Compound & Space group & Case & Theory & Remark & Result & measured \\
\hline
monoclinic Gd2O3 & C2/m & - & HSE06 & - & calculated maximum bandgap in the neighbourhood of the Fermi energy 5.066 eV; calculated HOMO-LUMO gap 5.066 eV; maximum atom-resolved spin moment 6.931 μB & optical gap 5.1 eV (roughly, at an unstated temperature, by electron energy-loss spectroscopy, on a thinned polycrystal) \\
YCuTe$_2$ & P2/m & $\mathrm{Ag_{Cu}}$ center, 25% Ag-doped & HSE06 & - & calculated maximum bandgap in the neighbourhood of the Fermi energy 1.049 eV; calculated HOMO-LUMO gap 1.049 eV & undoped YCuTe2 (low-temperature trigonal, P-3m1): band gap 0.6 eV (ceramic) \\
barium azide & P2$_1$/m & $\mathrm{Ge_{N}}$ center (site 5 of 6), 1/48 substitution & DD-PBE0 & - & calculated maximum bandgap in the neighbourhood of the Fermi energy 3.945 eV; calculated HOMO-LUMO gap 3.945 eV; total spin magnetic moment of the cell 1 μB; maximum atom-resolved spin moment 0.655 μB & - \\
gamma-copper molybdate & - & $\mathrm{N_{O}}$ center (site 6 of 12), 1/24 substitution & PBEsol & doubtful & calculated maximum bandgap in the neighbourhood of the Fermi energy 0.816 eV & - \\
ZrTi2Sn2S10 & - & Bi substituting for S (next to 3 Ti) in a sheet, 1 in 30 & HSE06 & - & calculated maximum bandgap in the neighbourhood of the Fermi energy 0.584 eV; calculated HOMO-LUMO gap 0.000 eV & - \\
MgZn3Sn2SO7 & P1 & far pair & r2SCAN & doubtful: the cells may differ in a second way, such as a distortion that only some of them made, so their differences needn't come from the stated change & calculated maximum bandgap in the neighbourhood of the Fermi energy 1.465 eV; calculated HOMO-LUMO gap 1.465 eV & - \\
germanium disulfide & Fdd2 & $\mathrm{Bi_{Ge}}$ center (site 1 of 2), 1/12 substitution & r2SCAN & - & calculated maximum bandgap in the neighbourhood of the Fermi energy 1.684 eV; calculated HOMO-LUMO gap 0.496 eV & undoped GeS2 (amorphous): optical gap 3.07 eV (298 K, Tauc gap) \\
Sc$_3$PdAg$_3$O$_8$ & C2/m & - & LC-ωPBE & - & calculated maximum bandgap in the neighbourhood of the Fermi energy 7.638 eV; calculated HOMO-LUMO gap 7.638 eV & - \\
YTeBr & Pmmn & Lu substituting for Y, 1 in 8 & HSE06+D3(BJ) & - & calculated maximum bandgap in the neighbourhood of the Fermi energy 1.969 eV; calculated HOMO-LUMO gap 1.969 eV & - \\
chalcopyrite silver indium telluride & - & $\mathrm{Fe_{Ag}}$ center, 1/8 substitution & HSE06 & doubtful & calculated maximum bandgap in the neighbourhood of the Fermi energy 0.473 eV & undoped AgInTe2 (I-42d): band gap 0.99 eV (300 K, indirect, absorption) \\
NaO3Cl & P213 & - & HISS & - & calculated maximum bandgap in the neighbourhood of the Fermi energy 8.452 eV; calculated HOMO-LUMO gap 8.452 eV & - \\
BaRhO$_6$I & P312 & neutral $\mathrm{H_{i}}$ center, 27-site supercell & DD-RSH-CAM & doubtful & calculated maximum bandgap in the neighbourhood of the Fermi energy 2.687 eV & - \\
Cd3Hg2Te5 & Cm & As substituting for Te (next to 4 Cd), 1 in 15 & HSE06 & doubtful: the run may have ended in a false, metastable or unconverged electronic or spin state & calculated maximum bandgap in the neighbourhood of the Fermi energy 0.717 eV & - \\
Rh2O3(II)-type iron(III) oxide & Pbcn & $\mathrm{Zn_{Fe}}$ center, 1/16 substitution & r²SCANh & - & calculated maximum bandgap in the neighbourhood of the Fermi energy 1.097 eV; calculated HOMO-LUMO gap 1.097 eV; total spin magnetic moment of the cell 72 μB; maximum atom-resolved spin moment 4.155 μB & Fe2O3 (R-3c): optical gap 2.15 eV (roughly, at room temperature, from the reflectance spectrum, on a powder) \\
MgNiP$_2$O$_7$ & C2 & - & HSE06 & - & calculated maximum bandgap in the neighbourhood of the Fermi energy 5.404 eV; calculated HOMO-LUMO gap 5.404 eV; maximum atom-resolved spin moment 1.775 μB & - \\
SrCuTaS$_4$ & P2$_1$/m & neutral $\mathrm{Cu_{Ta}}$ center, 28-site supercell & PBEsol & - & calculated maximum bandgap in the neighbourhood of the Fermi energy 1.771 eV; calculated HOMO-LUMO gap 0.058 eV & - \\
InSiTe$_3$ & - & neutral $\mathrm{v_{Te}}$ center in a sheet, 30-site supercell & HSEsol & - & calculated maximum bandgap in the neighbourhood of the Fermi energy 1.399 eV; calculated HOMO-LUMO gap 1.399 eV & - \\
ordered Hg$_{0.25}$Zn$_{0.75}$S & Pm & - & HSE06 & - & calculated maximum bandgap in the neighbourhood of the Fermi energy 2.182 eV; calculated HOMO-LUMO gap 2.182 eV & - \\
yttrium oxyorthogermanate & C2/c & - & HSE06 & - & calculated maximum bandgap in the neighbourhood of the Fermi energy 5.867 eV; calculated HOMO-LUMO gap 5.867 eV & - \\
antiperovskite Ca3SnO & Pm-3m & - & HSE06 & - & calculated maximum bandgap in the neighbourhood of the Fermi energy 0.396 eV; calculated HOMO-LUMO gap 0.396 eV & - \\
CuInSiTe$_4$ & I-4 & $\mathrm{Pb_{In}}$ center, 1/5 substitution & LDA & - & calculated maximum bandgap in the neighbourhood of the Fermi energy 0.637 eV; calculated HOMO-LUMO gap 0.000 eV & - \\
CoCl3 & - & sheet & HSE06 & - & calculated maximum bandgap in the neighbourhood of the Fermi energy 3.623 eV; calculated HOMO-LUMO gap 3.623 eV & - \\
Na2MgAlF7 & Imma & Cl substituting for F (next to 1 Al), 1 in 28 & vdW-DF-cx & - & calculated maximum bandgap in the neighbourhood of the Fermi energy 5.859 eV; calculated HOMO-LUMO gap 5.859 eV & - \\
NaHf$_2$VF$_{11}$ & C2/m & neutral $\mathrm{Va_{F}}$ center (site 1 of 5), 30-site supercell & r²SCAN+D3(BJ) & - & calculated maximum bandgap in the neighbourhood of the Fermi energy 5.377 eV; calculated HOMO-LUMO gap 1.254 eV & - \\